Computed values

## Sc<sub>2</sub>Te<sub>3</sub> (C2/c)
hybrid DFT (HSE06) results
cell volume per atom: 30.1 Å3/atom
experiment: Sc2Te3 (Fddd): volume 29.41 Å³/atom (298 K, diffraction)

## Cs<sub>2</sub>GeP<sub>2</sub> (Ibam)
hybrid DFT (HSE06) results
calculated E<sub>gap</sub>: 1.95 eV